First-principles data

Calculations on WTaC2 (space group P4/mmm) with MACE-MPA-0 (machine-learned potential) yield a ΔE_f of -0.2 eV per atom.

With r²SCAN, we obtain for thorium hexaboride (space group Pm-3m) (+1.6% (001) biaxial strain) a cell volume per atom of 10 Å^3/atom. In the lab, unstrained ThB6 (Pm-3m) shows a volume of 9.80 Å³/atom (diffraction).